Computed values

## PbGe$_{2}$Se$_{2}$S (space group Ama2)
r²SCAN+rVV10 results
net magnetic moment μ: 0.00 μB per atom

## LiCa3SnSb (space group Pmc21), gap: G0W0, wavelength: 1064, thickness: 500
an independent-particle absorption spectrum (r²SCAN, shifted to G0W0's gap) results
calculated offset of the absorption edge above E$_{g}$: 0.05 eV
index of refraction n for 1064 nm light: 3.60
optical birefringence at 1064 nm: 0.054

## NaBaCoH$_{6}$ (space group F$\bar{4}$3m)
r²SCAN results
max. k_t²: 7.0 %
maximum longitudinal piezoelectric strain coefficient: 21.7 pC/N
maximum longitudinal piezoelectric constant e$_{33}$: 0.58 C/m2
g$_{33}$,max: 214.0 mV m/N
hydrostatic piezoelectric charge coefficient: 0.0 pC/N
maximum shear piezoelectric coefficient: 37.5 pC/N

## SnCl$_{2}$ (space group Fm$\bar{3}$m)
r²SCAN+rVV10 results
calculated bandgap energy: 2.91 eV
measured: SnCl2 (Pnma): band gap 3.9 eV (300 K, diffuse reflectance)

## NaMg$_{3}$SiAs (space group P4/nmm)
r²SCAN results
electron effective mass: 0.40 m_0

## K2PoI6 (space group Fm-3m)
r²SCAN+rVV10 results
calculated Kane parameter E$_{p}$ for the transition across the lowest direct bandgap: 3.68 eV
calculated offset of the absorption edge above E$_{g}$: 0.38 eV

## ThPtAg (space group P$\bar{6}$m2)
r²SCAN results
formation energy: -0.65 eV per atom

## Ca$_{2}$AlSiH$_{2}$ (space group R3m)
isotropic Eliashberg theory in r²SCAN results
superconducting transition temperature from isotropic Eliashberg theory: 0.0 K

## γ-MgH2 (space group Pbcn)
r²SCAN results
clamped-ion dielectric permittivity ε(∞): 3.71
wavenumber of the lowest optical phonon at the Γ point: 191 cm⁻¹
highest phonon frequency at Γ with the non-analytical term correction: 1500 cm⁻¹
average polar-mode frequency ⟨ω⟩: 597 cm⁻¹

## Li$_{2}$Si$_{4}$O$_{9}$ (space group P2)
r²SCAN+rVV10 results
ε$_{s}$: 3.9

## SnICl (space group Pnma)
HSE06+D3 results
formation energy: -0.86 eV per atom

## Li$_{3}$NbO$_{3}$ (space group P$\bar{6}$m2)
r²SCAN results
volumetric mass density: 4.00 g cm⁻³
energy relative to the most stable decomposition products: 189 meV per atom
atomisation energy per atom: 4.96 eV per atom

## Bi$_{2}$PoTe$_{2}$ (space group R$\bar{3}$m)
rev-vdW-DF2 results
formation energy: -0.17 eV per atom

## CaCu$_{2}$Zn$_{3}$ (space group P6/mmm)
r²SCAN results
volumetric mass density: 6.25 g cm⁻³
energy relative to the most stable decomposition products: -11 meV per atom
atomisation energy per atom: 2.62 eV per atom
density of states at the Fermi energy: 0.39 per eV per atom

## Ba$_{2}$BiVO$_{6}$ (space group R$\bar{3}$)
r²SCAN+rVV10 results
volume per atom: 14.6 Å³/atom

## TiSi$_{5}$N$_{8}$ (space group I$\bar{4}$)
HSE06 results
calculated bandgap energy: 4.15 eV

## CaLaMg2 (space group P4/mmm)
r²SCAN results
volume per atom: 31.7 Å³/atom

## SrOs$_{4}$Sb$_{12}$ (space group Im$\bar{3}$)
r²SCAN results
volumetric mass density: 9.28 g cm⁻³
energy relative to the most stable decomposition products: -17 meV per atom
atomisation energy per atom: 4.02 eV per atom
density of states at the Fermi energy: 0.87 per eV per atom

## TlAgI2 (space group I4/mcm)
r²SCAN+rVV10 results
largest principal effective mass of holes: 1.03 m_0
splitting between the top two valence bands at the VBM: 0.44 eV
minimum energy separation to the next conduction band for states near the CBM: 1.21 eV
smallest energy separation to the next band among states near the valence band maximum: 0.31 eV
highest conduction- or valence-band effective mass m* in any direction: 1.03 m_0
larger of the electron and hole density-of-states effective masses: 0.74 m_0

## NaBeF$_{3}$ (space group C2/c)
HSE06 results
calculated direct band gap: 9.65 eV

## PSI (space group P21/c)
HSE06+D3 results
calculated direct band gap: 2.84 eV
volumetric mass density: 3.92 g cm⁻³
energy relative to the most stable decomposition products: -1 meV per atom

## Ca(BF4)2 (space group I4/m)
r²SCAN+rVV10 results
volume per atom: 13.8 Å³/atom
measured: Ca(BF4)2 (Pbca): volume 12.56 Å³/atom (diffraction)

## Ag2Hg5Al4Se12 (space group P21)
r²SCAN+rVV10 results
net magnetic moment μ: 0.00 μB per atom

## TaRuAs (space group F$\bar{4}$3m)
r²SCAN results
net magnetic moment μ: 0.00 μB per atom

## LaLuAg2Te4 (space group Cmm2)
r²SCAN+rVV10 results
ε$_{s}$: 17.1

## Na$_{3}$PO$_{4}$ (space group I$\bar{4}$2m)
r²SCAN results
clamped-ion dielectric permittivity ε(∞): 2.19

## CdSbS$_{2}$Cl (space group Pnma)
r²SCAN results
electron effective mass: 0.44 m_0

## Hg$_{3}$Sb$_{2}$Se$_{6}$ (space group I$\bar{4}$3m)
Pollmann-Büttner model on r²SCAN+rVV10, with the ions' screening results
direct exciton binding energy including phonon screening: 0.0463 eV
radius of the direct exciton with lattice screening: 13.6 Å

## AlBr3 (space group C2/m)
r²SCAN+rVV10 results
volume per atom: 26.9 Å³/atom
measured: AlBr3 (P21/c): volume 34.16 Å³/atom (293 K, diffraction)

## GaPN$_{2}$ (space group P2$_{1}$)
derived from HSE06 and from r²SCAN's bands fitted to HSE06's (with spin-orbit coupling) results
calculated E$_{g}$ (with SOC): 2.90 eV

## SrCo$_{2}$PtO$_{6}$ (space group C2/m)
r²SCAN results
net magnetic moment μ: 0.00 μB per atom

## K$_{3}$Ba$_{3}$AsP$_{2}$ (space group Imm2)
r²SCAN+rVV10 results
volumetric mass density: 3.29 g cm⁻³
energy relative to the most stable decomposition products: 38 meV per atom
atomisation energy per atom: 3.09 eV per atom